DFT results

At the HSE06 level, CaGeO3 (I4/mcm) shows an atomic volume of 10.3 Å³/atom. In experiments on CaGeO3 (Pnma), the volume is 10.32 Å³/atom (diffraction).
At the MACE-MPA-0 (machine-learned potential) level, tetragonal Hf2Cu2Ga (P4/mbm, No. 127) shows an atomic volume of 16.8 Å³/atom.
At the PBEsol level, tetragonal BaZn3Ga (I4mm, No. 107) shows an atomic volume of 21.1 Å³/atom.
According to SevenNet-0+D3(BJ) (machine-learned potential), rhombohedral BaBi2O4 (R-3m, No. 166) has an atomic volume of 20.7 Å³/atom.
At the r2SCAN level, tetragonal LaScAl2O6 (P4/mmm, No. 123) shows an atomic volume of 10.1 Å³/atom.
According to HSE06, tetragonal SiTe2 (P41212, No. 92) (remark: doubtful: two programs disagree under PBEsol) has an atomic volume of 34.1 Å³/atom.
At the optPBE-vdW level, rhombohedral ZnSnO3 (R3m, No. 160) shows an atomic volume of 13.4 Å³/atom.
At the HISS level, Cd5ZnO6 (C2/m) shows an atomic volume of 12.3 Å³/atom.
At the PET-MAD-S 1.6 (machine-learned potential) level, tetragonal LaCu2P2 (I4/mmm, No. 139) shows an atomic volume of 17.1 Å³/atom.
According to r²SCAN+rVV10, monoclinic AlGaTe2 (Cm, No. 8) has an atomic volume of 30.9 Å³/atom.
At the MACE-MPA-0+D3(BJ) (machine-learned potential) level, monoclinic In2Al2Se3Te (Pm, No. 6) shows an atomic volume of 28.8 Å³/atom.
At the HSE06 level, Sc4IrCu2In (C2/m) shows an atomic volume of 18.5 Å³/atom.
According to SevenNet-0 (machine-learned potential), tetragonal Sc2RuPd (P4/mmm, No. 123) has an atomic volume of 17.3 Å³/atom.
According to HSE06, triclinic Ir4P3N5 (P1, No. 1) has an atomic volume of 11.2 Å³/atom.
According to PBEsol, Ag2Al (P2/m) has an atomic volume of 16.1 Å³/atom.
According to r2SCAN, trigonal IrAg2CuAl4 (P3m1, No. 156) has an atomic volume of 15.7 Å³/atom.
According to PET-MAD-S 1.6 (machine-learned potential), rock-salt HgTe (Fm-3m) has an atomic volume of 28.4 Å³/atom. In the lab, HgTe (F-43m) shows a volume of 33.85 Å³/atom (diffraction).
At the MACE-MPA-0 (machine-learned potential) level, orthorhombic Li9SiGe2 (Immm, No. 71) shows an atomic volume of 15.1 Å³/atom.
According to HSE06+D3, Tl2O2ClBr (Pmm2) has an atomic volume of 22.3 Å³/atom.
According to PBEsol, alpha-Ga2O3 (R-3c, No. 167) has an atomic volume of 9.7 Å³/atom. Measurements on Ga2O3 (C2/m) find a volume of 10.44 Å³/atom (273 K, diffraction).
At the PBEsol level, orthorhombic Cu2Ag3Al4 (Fmm2, No. 42) shows an atomic volume of 14.9 Å³/atom.
At the PBEsol level, rhombohedral In5Bi (R32, No. 155) shows an atomic volume of 26.7 Å³/atom.
According to PBEsol, Tl4InI5 (Immm) has an atomic volume of 40.5 Å³/atom.
According to r2SCAN, monoclinic Ni3AgCoCuSn2 (Pm, No. 6) (remark: doubtful) has an atomic volume of 13.9 Å³/atom.
At the PBEsol level, orthorhombic BaZnCl4 (Pbcn, No. 60) shows an atomic volume of 27.7 Å³/atom. Measurements on BaZnCl4 (Pbcn) find a volume of 28.37 Å³/atom (diffraction).
According to PBEsol, BaSnF6 (Fm-3m) has an atomic volume of 23.6 Å³/atom.
According to r2SCAN, rock-salt GaAs (Fm-3m) has an atomic volume of 18.9 Å³/atom. As measured, GaAs (F-43m) has a volume of 22.59 Å³/atom (diffraction).
At the r²SCAN+rVV10 level, Pb2CdSTe2 (P-3m1) shows an atomic volume of 29.1 Å³/atom.
At the MACE-MPA-0+D3(BJ) (machine-learned potential) level, orthorhombic KLiO (Cmce, No. 64) shows an atomic volume of 14.4 Å³/atom.
At the HSE06 level, monoclinic La2Bi2O4TeSe (Pm, No. 6) shows an atomic volume of 22.0 Å³/atom.
According to r2SCAN, orthorhombic SrLaNiO4 (Cmcm, No. 63) has an atomic volume of 12.9 Å³/atom.
According to r2SCAN, SrYSe2F (P4/nmm) has an atomic volume of 24.3 Å³/atom.